First-principles data

With revPBE+D3, we obtain for KH (space group Fm-3m) an average volume per atom of 22.1 Å³ per atom. Experimentally, it has a volume of 23.15 Å³/atom (diffraction).